DFT results

strontium zinc arsenide SrZnAs2 (Pnma) by DFT-r2SCAN → nearest-neighbour bond length d(Zn–As) 2.54 angstrom, smallest arsenic–arsenic separation d_min 2.57 angstrom, nearest-neighbour bond length d(Sr–As) 3.14 angstrom
UPTe (I4/mmm) by DFT-r2SCAN → nearest-neighbour bond length d(U–P) 2.81 angstrom, nearest-neighbour bond length d(U–Te) 3.18 angstrom
Ir2ZnB (P63/mmc) by DFT-r2SCAN → spectral position of the reflectivity minimum 680 nm, minimum reflectance of the dip 51 %
CaLaPdGa (F-43m) by DFT-r2SCAN → real relative permittivity (n² − k²) at 633 nm 3.6, imaginary permittivity ε″ at 633 nm 13
Ca2Al(OH)6I·2H2O (P1) by r²SCAN+rVV10 → electron effective mass m* along a direction tilted 21° from the reciprocal axis b* 0.41 m0, electron effective mass in a direction tilted 6 degrees from the a axis 0.45 m0, electron effective mass at 2° from c* 0.61 m0
intermetallic MgAgSn2 (P4/mmm) by DFT-r2SCAN → interband imaginary permittivity ε″ at 0.5 eV 110, interband imaginary permittivity ε″ at 0.75 eV 67, interband imaginary permittivity ε″ at 1 eV 40, interband imaginary permittivity ε″ at 1.25 eV 19, interband imaginary permittivity ε″ at 1.5 eV 15, interband imaginary permittivity ε″ at 2 eV 22
AlFeO2Cl2 (Pmm2) by DFT-HSE06 → calculated band gap 2.94 eV
strontium cadmium phosphide SrCd2P2 (P-3m1) by DFT-HSE06 → calculated band gap 1.48 eV [experimental value: band gap 1.29 eV (a direct gap, at 298 K, by photoluminescence, on a powder)]
K3YbS3O12 (Cc) by DFT-r2SCAN → pressure derivative of the band gap 17.6 meV/GPa, calculated volumetric deformation potential of the energy gap -0.59 eV, calculated volume deformation potential of the minimum direct band gap -0.63 eV, slope of ln(magnetic moment) vs. ln(volume) 0.00, bulk modulus of elasticity 33.7 GPa
strontium palladium copper antimonide Sr2Pd3CuSb4 (P-4m2) by DFT-r2SCAN → CIELAB lightness 68, a* (CIELAB colour) 18, CIE b* 11, chroma C* 21
Pu3Rb2AsO12 (P1) by DFT-r2SCAN → calculated direct gap E_g^dir 0.70 eV, calculated band gap with SOC 0.46 eV
scandium cobalt boride Sc3Co7B2 (R-3m) by DFT-r2SCAN → Drude plasma energy ħΩ_p 1.66 eV, rms band velocity at the Fermi level 1.68 ×10⁵ m/s, ρλ 33.4 ×10⁻¹⁶ Ω m², smallest principal plasma frequency 1.58 eV, maximum plasma energy ħω_p 1.80 eV, ρ × λ (best axis) 30.7 ×10⁻¹⁶ Ω m²